{"formula": "orthorhombic WMoS4", "sg": "Pmma, orthorhombic", "xc": "GFN1-xTB (tight binding)", "remark": "doubtful: it relaxed to a cell whose proportions differ from the given one's by over 8%", "hole effective mass m_h* harmonically averaged over directions [mₑ]": 0.811}
{"formula": "monoclinic Pt3PdSi4", "sg": "Pm, monoclinic", "xc": "GGA-PBE", "DOS near E_F (about ±0.2 eV) [states/eV per atom]": 0.231}
{"formula": "cubic strontium zirconium oxide", "sg": "Pm-3m, cubic", "xc": "GGA-PBEsol", "mean atomic volume [Å3/atom]": 14.1, "experiment": "SrZrO3 (Pnma): volume 13.79 Å³/atom (diffraction)"}
{"formula": "rhombohedral GaAlO3", "sg": "R3c, rhombohedral", "case": "-1% biaxial strain in the (0001) plane", "xc": "PET-MAD-S 1.6 (machine-learned potential)", "energy relative to the unstrained structure [meV atom⁻¹]": 3.052, "avg. in-plane stress (+ = tension) [GPa]": -5.528}
{"formula": "Cd2Zn2SeSTe2", "sg": "P3m1", "xc": "Stillinger-Weber (force field)", "C44 [GPa]": 26.64}
{"formula": "CuPt-ordered Ga2PAs", "case": "-0.75% biaxial strain in the (11-20) plane", "xc": "GGA-PBEsol", "energy relative to the unstrained structure [meV atom⁻¹]": 1.268, "avg. in-plane stress (+ = tension) [GPa]": -1.278}
{"formula": "orthorhombic Zr3GeO8", "sg": "Pmmm, orthorhombic", "case": "+2% uniaxial strain along [010]", "xc": "rigid-ion Morse (force field)", "energy relative to the unstrained structure [meV atom⁻¹]": 5.992, "σ (uniaxial, tension positive) [GPa]": 7.860}
{"formula": "triclinic Mg4Ni6SbO12", "sg": "P1, triclinic", "xc": "PBE+U", "ΔH_f [eV/atom]": -1.28}
{"formula": "trigonal Hf4ZrTa5Si6", "sg": "P3, trigonal", "xc": "GGA-PBE", "DOS near E_F (about ±0.4 eV) [states/eV per atom]": 0.666}
{"formula": "tetragonal strontium titanium oxide", "sg": "P4mm, tetragonal", "xc": "GW (G0W0 from LDA)", "calculated minimum direct band gap [eV]": 3.909, "experiment": "SrTiO3 (cubic perovskite): smallest direct gap 3.75 eV (298 K, Gamma-Gamma)"}
{"formula": "orthorhombic HfZr2TiN4", "sg": "Pmm2, orthorhombic", "case": "+1.5% biaxial strain in the (001) plane", "xc": "r²SCAN", "first-shell Ti bond distance (max.) [Å]": 2.286, "perpendicular strain ε_⊥ along the (001) normal [%]": -0.999}
{"formula": "rhombohedral Ti4WC5", "sg": "R-3m, rhombohedral", "case": "-1% uniaxial strain along [0001]", "xc": "GGA-PBEsol", "avg. transverse strain ε_T [%]": 0.235}
{"formula": "hexagonal germanium oxide", "xc": "r2SCAN+D3(BJ)", "remark": "doubtful: it includes the strain energy of another functional's geometry", "energy relative to the P3121 phase [meV atom⁻¹]": 0.01}
{"formula": "hexagonal Hf2Mo2CN3", "sg": "P-6m2, hexagonal", "case": "-1.5% uniaxial strain along [11-20]", "xc": "GGA-PBEsol", "a [Å]": 2.968, "cell parameter along the c axis [Å]": 11.41, "crystallographic density D_x [g/cm³]": 11.61, "average nearest-neighbour interatomic distance [Å]": 2.215, "shortest bond length from Hf to its first coordination sphere [Å]": 2.243, "first-shell Hf bond distance (max.) [Å]": 2.247}
{"formula": "tetragonal Pb2SnSe3", "sg": "I4/mmm, tetragonal", "case": "at 1 GPa", "xc": "LDA", "mean atomic volume [Å3/atom]": 27.1}
{"formula": "CeYLu2O6", "sg": "R32", "xc": "GGA-PBEsol", "net magnetization [Bohr magnetons per atom]": 0.10}